First-principles data

LAK gives monoclinic HfO2 (space group P21/c) an E_form of -3.8 eV atom⁻¹. In the lab, it shows a formation enthalpy of -1145 kJ/mol (298 K, Barin thermochemical tables). optB86b-vdW predicts that SnF₄ (space group I4/mmm) has a mean atomic volume of 13 Å³/atom. Experiment gives SnF4 (I4/mmm) a volume of 13.01 Å³/atom (diffraction). vdW-DF2 predicts that Y-124 (Ba₂YCu₄O₈) has an elastic tensor component C33 of 154 GPa, an elastic tensor component C44 of 7.6 GPa and an elastic tensor component C66 of 44.1 GPa. DFT (LDA) gives tetragonal Heusler Rh₂FeSn an E_form of -0.2 eV atom⁻¹. DFT (LDA) gives rutile-type FeF₂ a spin moment at the Fe site of 3.25 μB. In the lab, FeF2 (P42/mnm) shows an ordered moment of 4.05 μB (rutile, powder, for Fe, neutron diffraction). HSE06+D3 gives CrP₄ (space group C2/c) a theoretical min. direct gap of 1.18 eV. rev-vdW-DF2 gives CsCl-type TlI (space group Pm-3m) a length of lattice vector a of 4.205 angstrom. Experiment gives it a = 4.198 Å (CsCl type). DFT (r2SCAN) predicts that chalcopyrite CuGaTe₂ has a length of lattice vector a of 6.032 angstrom and a cell length c of 12.018 angstrom. In the lab, CuGaTe2 (I-42d) shows a = 6 Å (chalcopyrite, 300 K). RPBE gives CdO (space group Fm3̄m) a mean atomic volume of 14 Å³/atom. In the lab, it shows a volume of 12.95 Å³/atom (diffraction). DD-RSH-CAM with spin-orbit coupling gives rock-salt YN (space group Fm-3m) (on the r2SCAN structure) a theoretical band gap of 1.1 eV. Measurements on it find a band gap of 1.5 eV. RPBE gives otavite (CdCO₃) a theoretical min. direct gap of 3.47 eV. MS2 predicts that β-FeB (remark: in its own antiferromagnetic order) has a magnetic moment per atom of 0.0 μB per atom. Experimentally, FeB (Pnma) has a saturation moment per atom of 0.56 μB (extrapolated to 0 K). DFT (PBE) gives monoclinic NiP₂ a theoretical min. direct gap of 0.37 eV. Experiment gives it an optical gap of 0.73 eV (300 K, direct). vdW-DF2 predicts that ScF3 (space group Pm-3m) has an elastic tensor component C33 of 230 GPa, an elastic tensor component C44 of 18.3 GPa and an elastic tensor component C66 of 18.3 GPa. hybrid DFT (HSE06) gives antifluorite K₂Te a mean atomic volume of 46 Å³/atom. When K2Te (Fm-3m) is measured, the volume is 46.50 Å³/atom (diffraction). r²SCANh gives Pd2ZrIn (space group Fm-3m) a length of lattice vector a of 6.568 angstrom. As measured, it has a = 6.569 Å (polycrystal, 295 K, powder X-ray diffraction). AM05 gives thiospinel CuRh₂S₄ a mean atomic volume of 16 Å³/atom. Experimentally, it has a volume of 16.76 Å³/atom (diffraction). BEEF-vdW gives anatase (TiO₂) an E_form of -3.0 eV atom⁻¹. In the lab, it shows a formation enthalpy of -3.246 eV/atom (anatase, 298 K). DFT (r2SCAN) gives half-Heusler TiNiSn (space group F4̄3m) a length of lattice vector a of 5.915 angstrom. In the lab, it shows a = 5.935 Å (X-ray powder diffraction). PBE+D3 predicts that grossular (Ca₃Al₂Si₃O₁₂) has an E_form of -3.1 eV atom⁻¹. When it is measured, the formation enthalpy is -6640 kJ/mol, or -3.4409 eV/atom (grossular, 298 K). MS2 gives stannite-type Cu₂CdSnSe₄ an E_form of -0.3 eV atom⁻¹. r²SCAN+D4 predicts that ReB₄ (space group P6₃/mmc) has an E_form of -0.2 eV atom⁻¹. DFT (PBEsol) predicts that GaNb₄S₈ (space group F4̄3m) has a length of lattice vector a of 9.921 angstrom. Experimentally, GaNb4S8 (F-43m) has a = 10.02 Å (X-ray diffraction). AM05 predicts that Hg₇InS₆Cl₅ (space group P1̄) has a mean atomic volume of 27 Å³/atom. When Hg7InS6Cl5 (P-1) is measured, the volume is 25.02 Å³/atom (293 K, diffraction).